At the DFT-PBEsol level, Ge3CSi12 (I-4m2) shows a volume of 19.1 Å³ per atom. According to PBE+D3(BJ), ordered In0.5Ga0.5Se (R3m, #160) has a volume of 26.8 Å³ per atom. According to DFT-PBEsol, Cs2Au2I5Br (Fmm2, #42) (remark: doubtful) has a volume of 38.3 Å³ per atom. At the PET-MAD-S 1.6+D3(BJ) (machine-learned potential) level, Sc4AlInN6 (Cmmm, #65) shows a volume of 11.0 Å³ per atom. According to DFT-PBEsol, rhombohedral Sb (R-3m) has a volume of 29.8 Å³ per atom. In the lab, it shows a volume of 29.96 Å³/atom (4 K, diffraction). According to PET-OMAD-S (machine-learned potential), ZnBi (Pbca, #61) has a volume of 26.2 Å³ per atom. As measured, ZnBi (P63mc) has a volume of 33.44 Å³/atom (diffraction). At the SevenNet-0 (machine-learned potential) level, Tl2TiF6 (P-3m1, #164) shows a volume of 17.5 Å³ per atom. According to MACE-MPA-0 (machine-learned potential), PdPtSi2 (Pmc21) has a volume of 15.0 Å³ per atom. According to vdW-DF-cx, cubic cadmium telluride (F-43m, #216) has a volume of 34.8 Å³ per atom. In the lab, CdTe (F-43m) shows a volume of 34.01 Å³/atom (diffraction). According to DFT (LDA), SnCuO2 (P4mm, #99) (remark: doubtful: it relaxed to a cell whose proportions differ from the given one's by over 8%) has a volume of 13.6 Å³ per atom. According to DFT-PBEsol, Ge2SnSiO8 (P1, #1) has a volume of 18.2 Å³ per atom. At the PET-OMat-S (machine-learned potential) level, SnGe4STe4 (R3m, #160) shows a volume of 27.9 Å³ per atom. At the PBEsol+D3(BJ) level, antifluorite Li2Se (Fm-3m) shows a volume of 16.8 Å³ per atom. Experimentally, it has a volume of 18.05 Å³/atom (diffraction). According to rVV10, carbon (R-3m, #166) has a volume of 9.1 Å³ per atom. Experimentally, C (Fd-3m) has a volume of 5.67 Å³/atom (293 K, diffraction). According to PBE+D3(BJ), HfSeTe (P-3m1, #164) has a volume of 26.5 Å³ per atom. According to MACE-MPA-0 (machine-learned potential), Mg2Ag4SiGeTe8 (C2, #5) has a volume of 32.8 Å³ per atom. According to DFT-PBEsol, SrCaMg2O8 (P-1, #2) has a volume of 11.4 Å³ per atom. According to MACE-MPA-0+D3(BJ) (machine-learned potential), CsRbAs2O4 (Pmc21) has a volume of 21.2 Å³ per atom. At the DFT-PBE level, NaLi3C2O6 (C2/m, #12) shows a volume of 11.5 Å³ per atom. At the PBE+D3(BJ) level, TaSn3Se8 (P2/m, #10) shows a volume of 25.0 Å³ per atom. According to rev-vdW-DF2, RuFeCl6 (R3, #146) has a volume of 21.7 Å³ per atom. At the PET-OMAD-S (machine-learned potential) level, PbSiGe2 (Pmn21) shows a volume of 25.8 Å³ per atom. At the PET-OMat-S+D3(BJ) (machine-learned potential) level, antimony sulfide (P-3m1, #164) shows a volume of 24.1 Å³ per atom. Measurements on Sb2S3 (Pnma) find a volume of 24.22 Å³/atom (128 K, diffraction). At the DFT-PBEsol level, AlGaV2Se8 (C2, #5) shows a volume of 25.2 Å³ per atom. According to DFT-PBE, CaBeTiPb2 (P4/nmm, #129) has a volume of 23.6 Å³ per atom. At the PET-MAD-S 1.6 (machine-learned potential) level, HfTa2Nb2C5 (Imm2, #44) shows a volume of 11.4 Å³ per atom. At the Stillinger-Weber (force field) level, Hg2STe (R3m) shows a volume of 29.0 Å³ per atom. At the r²SCAN+D3(BJ) level, In4Ga2ScAlN8 (C2, #5) shows a volume of 13.5 Å³ per atom. According to optB88-vdW, MgZn2S3 (Cm, #8) has a volume of 21.4 Å³ per atom. According to DFT (LDA), WGeSi (Cmcm, #63) has a volume of 13.9 Å³ per atom. According to PW91, spinel cadmium indate has a volume of 14.5 Å³ per atom. In experiments on CdIn2O4 (Fd-3m), the volume is 13.75 Å³/atom (diffraction). At the PET-MAD-S 1.6 (machine-learned potential) level, Al2Ga4P2As3Sb (Cm) shows a volume of 22.9 Å³ per atom.